## hexagonal mercuric oxide, antimony substituting for mercury, 1 in 12
hybrid DFT (HSE06) results
calculated widest gap near the Fermi level: 0.850 eV
calculated gap between filled and empty levels: 0.000 eV
measured: undoped HgO (Pnma): band gap = 2.21 eV (300 K)

## triclinic Ge3SSeTe (P1, No. 1), neutral sulfur vacancy defect (Vac_S) (site 1 of 2), periodic cell with 36 atoms
hybrid DFT (HSE06) results
calculated widest gap near the Fermi level: 0.371 eV
calculated gap between filled and empty levels: 0.371 eV

## Mg4Cd8Zn4PTe15 (R3m)
vdW-DF-cx results
calculated widest gap near the Fermi level: 0.918 eV
calculated gap between filled and empty levels: 0.000 eV

## zinc cyanamide (C2, no. 5), calcium substituting for zinc, 1 in 8
hybrid DFT (HSE06) results
calculated widest gap near the Fermi level: 4.750 eV
calculated gap between filled and empty levels: 4.750 eV
measured: undoped ZnCN2 (I-42d): band gap = 4.32 eV (indirect gap)